First-principles data

GW (G0W0@PBE) gives 4H-silicon carbide a theoretical band gap of 3.12 eV. In the lab, SiC (P63mc) shows a band gap of 3.1 eV (4H, 298 K).
HSE06@PBE gives a sheet of WSSe a theoretical band gap of 2.35 eV.
PBE0 predicts that tetragonal sulfur diiodide (P42/mnm, no. 136) has a theoretical band gap of 2.38 eV.
HSE06+D3(BJ) gives an atomically thin sheet of Sn3GeSSe7 (biaxial strain ε∥ = +2%) a theoretical band gap of 1.27 eV.
DFT-LDA predicts that monoclinic In3AlGaN2Sb3 (Cm, no. 8) has a theoretical band gap of 0.00 eV.
PBE+D3(BJ) gives HgMg2SeTe2 (P3m1) (+2.4% biaxial strain in the (0001) plane, other dimensions held) a theoretical band gap of 0.58 eV.
HSE06@PBE gives a sheet of BiAsS3 a theoretical band gap of 1.98 eV.
HSE gives cubic perovskite STO (-0.8% uniaxial strain parallel to [110]) a theoretical band gap of 3.26 eV. Experimentally, unstrained SrTiO3 (perovskite, Pm-3m) has a band gap of 3.3 eV.
HSE06@PBE gives monoclinic ordered Ga0.25Al0.75N (Cm, no. 8) a theoretical band gap of 4.86 eV. Experimentally, Ga0.25Al0.75N (alloy, wurtzite, P63mc) has a band gap of 5.25 eV (film, 300 K, deep-UV photoluminescence).
WC gives V4AlC3 MAX phase (P63/mmc) (+1.5% biaxial strain in the (0001) plane) a theoretical band gap of 0.00 eV.
HSE06@PBE predicts that Cs3TaO8 (I-42m) has a theoretical band gap of 5.55 eV.
GGA-PBEsol gives tetragonal NbWTaSi6 (I4mm, no. 107) a theoretical band gap of 0.00 eV.
GGA-PBEsol predicts that monoclinic ordered Hf0.5Zr0.5O2 (Pc, no. 7) has a theoretical band gap of 3.93 eV.
HSE gives thortveitite-type Mn2P2O7 (C2/m) a theoretical band gap of 4.41 eV.
DFT-LDA gives BiYO2Te (I4mm) a theoretical band gap of 0.92 eV.
HSE06@PBE predicts that Ba2LaSbO6 (C2/m) has a theoretical band gap of 5.92 eV.
r²SCAN gives orthorhombic AlB3N3P (Pmm2, no. 25) (at 4.5 GPa) a theoretical band gap of 1.40 eV.
GGA-PBEsol predicts that triclinic Zr3Se2S4 (P-1, no. 2) has a theoretical band gap of 0.57 eV.
HSE06@PBE predicts that orthorhombic SnSi2O6 (C222, no. 21) (+1.2% uniaxial strain parallel to [010]) has a theoretical band gap of 5.13 eV.
mBJ predicts that SnGe2SiO8 (Pmmm) (+0.75% biaxial strain in the (001) plane) has a theoretical band gap of 2.86 eV.
GLLB-SC gives rhombohedral ordered Si0.5Ge0.5 (R-3m, no. 166) (+2% uniaxial strain parallel to [11-20]) a theoretical band gap of 0.53 eV. Measurements on Si0.5Ge0.5 (alloy, amorphous) find an optical gap of 1.43 eV (film, hydrogenated a-Si,Ge:H, about 50 at.% Ge, magnetron sputtered, Tauc plot).
GGA-PBEsol predicts that cubic BTO (Pm-3m, no. 221) has a theoretical band gap of 1.71 eV. When it is measured, the band gap is 3.41 eV (thermal gap from high-temperature equilibrium conductivity (above 600 C), conductivity minimum vs PO2).
HSE06@PBE predicts that orthorhombic ZnSnO2 (Imma, no. 74) has a theoretical band gap of 2.03 eV.
DFT-LDA predicts that hexagonal ScTaInC (P-6m2, no. 187) has a theoretical band gap of 0.00 eV.
SCAN gives tetragonal SnSi5 (I-4m2, no. 119) (-2.4% uniaxial strain parallel to [100]) a theoretical band gap of 0.31 eV.
r2SCAN+rVV10 gives HfWN (Cm) (+2.25% shear strain between [100] and [001]) a theoretical band gap of 0.00 eV.
GGA-PBE gives Pt4SiGe3 (R3) a theoretical band gap of 0.00 eV.
HSE06@PBE gives cubic Cs2MoNaF6 (Fm-3m, no. 225) (under biaxial strain of +1.2% in the (111) plane) a theoretical band gap of 4.17 eV.
GGA-PBE gives orthorhombic tungsten disulphide (Pnma, no. 62) a theoretical band gap of 0.00 eV. In experiments on WS2 (2H, P63/mmc), the band gap is 1.4 eV (bulk, indirect).
vdW-DF predicts that an atomically thin sheet of SnBiInTe4 has a theoretical band gap of 0.39 eV.
PBE+SOC predicts that orthorhombic TiTaSi4 (F222, no. 22) has a theoretical band gap of 0.00 eV.
GGA-PBEsol predicts that CaGaN (P4/nmm) (-0.8% biaxial strain in the (001) plane) has a theoretical band gap of 0.00 eV.